DFT results

crystal & space group & case & theory & result & experiment \\
\hline
monoclinic Cu-Au compound CuAu2 & C2/c & - & GGA-PBEsol & lattice constant a 4.912 Å; lattice constant b 8.295 Å; lattice constant c 4.909 Å; density 16.30 g/cm³; mean distance to the nearest neighbour 2.714 Å; β of the conventional cell 111.2 ° & - \\
GeSiO4 & C2 & - & GGA-PBE & lattice constant a 9.007 Å; lattice constant b 5.108 Å; lattice constant c 8.498 Å & - \\
tetragonal bismuth oxytelluride & I4/mmm & - & GGA-PBEsol & lattice constant a 3.964 Å; lattice constant c 12.61 Å; density 9.681 g/cm³; mean distance to the nearest neighbour 2.547 Å; shortest distance between two atoms 2.334 Å & a = 3.98, c = 12.7 Å (tetragonal layered) \\
orthorhombic Pb3SnS4 (lead tin sulfide) & Cmmm & - & GGA-PBEsol & lattice constant a 8.295 Å; lattice constant b 11.73 Å; lattice constant c 4.146 Å; density 7.150 g/cm³; mean distance to the nearest neighbour 2.915 Å; mean distance from Pb to its 6 nearest neighbours 2.944 Å & - \\
rhombohedral LuAl3O6 (lutetium aluminum oxide) & R3 & substitutional indium on the lutetium site (In_Lu), 1 in 4 & r²SCAN & lattice constant a 4.985 Å; lattice constant c 13.24 Å; mean distance from the doped site to its 6 nearest neighbours 2.191 Å; change in volume per atom -0.176 % & - \\
tetragonal copper zinc silicon selenide & I-4 & - & GGA-PBEsol & lattice constant a 5.515 Å; lattice constant c 10.90 Å & - \\
WMo2TiSe8 & P-6m2 & - & PBE+D3(BJ) & lattice constant a 3.316 Å; lattice constant c 25.25 Å & - \\
SbSeI & Pnma & Br substituting for Se, 1 in 8 & PBE+D3(BJ) & lattice constant a 8.615 Å; lattice constant b 4.132 Å; lattice constant c 10.46 Å; mean distance from the doped site to its 3 nearest neighbours 2.962 Å; change in volume per atom 0.900 % & - \\
HfTi3N4 & C2/m & - & GGA-PBEsol & lattice constant a 10.03 Å; lattice constant b 3.035 Å; lattice constant c 5.270 Å & - \\
3C-silver & - & gold on a lattice site (Au_Ag), 6.25% Au & GGA-PBE & lattice constant a 4.149 Å; mean distance from the doped site to its 12 nearest neighbours 2.934 Å; change in volume per atom 0.026 % & - \\
monoclinic Ti2WN3 (titanium tungsten nitride) & C2/m & - & GGA-PBE & lattice constant a 5.221 Å; lattice constant b 9.179 Å; lattice constant c 2.996 Å; density 9.085 g/cm³; mean distance to the nearest neighbour 2.121 Å; mean distance from W to its 6 nearest neighbours 2.167 Å & - \\
triclinic TaNbO5 (tantalum niobium oxide) & P1 & - & GGA-PBE & lattice constant a 3.859 Å; lattice constant b 3.954 Å; lattice constant c 6.804 Å & - \\
monoclinic GeSi5N8 & Pm & substitutional aluminum on the silicon site (Al_Si) (site 4 of 5), 20% Al & GGA-PBEsol & lattice constant a 7.736 Å; lattice constant b 2.962 Å; lattice constant c 7.790 Å; mean distance from the doped site to its 4 nearest neighbours 1.822 Å; change in volume per atom 3.349 % & - \\
CdSnO3 & Pnma & - & GGA-PBEsol & lattice constant a 5.609 Å; lattice constant b 7.927 Å; lattice constant c 5.487 Å & a = 7.8 Å (perovskite, monoclinic pseudocubic cell, 8 formula units, on the paper's own axes) \\
cubic Lu-Fe compound LuFe2 & Fd-3m & - & GGA-PBEsol & lattice constant a 7.004 Å & a = 7.222 Å (C15 Cu2Mg type) \\
monoclinic TaNbSi4 (tantalum niobium silicide) & P2 & - & GGA-PBEsol & lattice constant a 4.767 Å; lattice constant b 8.250 Å; lattice constant c 6.564 Å & - \\
face-centered cubic gold & - & - & GGA-PBEsol & lattice constant a 4.080 Å; density 19.26 g/cm³; mean distance to the nearest neighbour 2.885 Å; mean distance from Au to its 12 nearest neighbours 2.885 Å & a = 4.079 Å (cubic, 300 K), density 19.3 g/cm³ (native gold) \\
hexagonal TaNbS2Se2 & P-6m2 & - & PBE+D3(BJ) & lattice constant a 3.364 Å; lattice constant c 12.26 Å & - \\
rhombohedral NaCdO2 (sodium cadmium oxide) & R-3m & - & GGA-PBEsol & lattice constant a 3.292 Å; lattice constant c 16.41 Å & - \\
MoSiC2 & P-4m2 & In substituting for Mo, 1 in 8 & GGA-PBEsol & lattice constant a 3.127 Å; lattice constant c 4.812 Å; mean distance from the doped site to its 4 nearest neighbours 2.216 Å; change in volume per atom 1.234 % & - \\
hexagonal Ge3Si & P-6m2 & substitutional indium on the germanium site (In_Ge) (site 2 of 3), 4.17% In & r²SCAN & lattice constant a 3.960 Å; lattice constant c 13.16 Å; mean distance from the doped site to its 4 nearest neighbours 2.555 Å; change in volume per atom 1.397 % & - \\
cubic scandium fluoride & Pm-3m & - & GGA-PBE & lattice constant a 4.062 Å & a = 4.011 Å (ReO3 type, 298 K) \\
orthorhombic Ir-Cu-Al compound IrCu2Al3 & Cmmm & - & GGA-PBEsol & lattice constant a 4.205 Å; lattice constant b 12.55 Å; lattice constant c 2.972 Å & - \\
rhombohedral Pb3Sn2SSe4 & R3m & substitutional phosphorus on the selenium site (P_Se) (site 1 of 4), 8.33% P & r²SCAN & lattice constant a 4.281 Å; lattice constant c 52.43 Å; mean distance from the doped site to its 6 nearest neighbours 2.913 Å; change in volume per atom -1.715 % & - \\